Simulation summary

[LDA] AuCa2CuSn2Zn4 (space group Amm2, #38) (remark: doubtful: it includes the strain energy of another functional's geometry): E_mix (ref. CaAuZn2Sn and CaCuZn2Sn, both I4mm) = -3.815 meV per atom
[r2SCAN+SOC] Ba3Cu6Mg2Zn (space group C2/m, #12) (remark: doubtful: it includes the strain energy of another functional's geometry): formation enthalpy = -0.07 eV atom⁻¹
[rVV10] 3R-tantalum(IV) sulfide (space group R3m, #160), ε_biax = -2% in the (0001) plane (remark: without LO-TO splitting): ω_max(Γ) = 389 cm⁻¹ [observed: unstrained TaS2 (2H, P63/mmc): highest zone-centre phonon 400 cm⁻¹ (Raman spectroscopy)]
[LDA] Br5MoNa2O (space group I4mm, #107) (remark: not the ground state; doubtful: it includes the strain energy of another functional's geometry): formation enthalpy = -1.48 eV atom⁻¹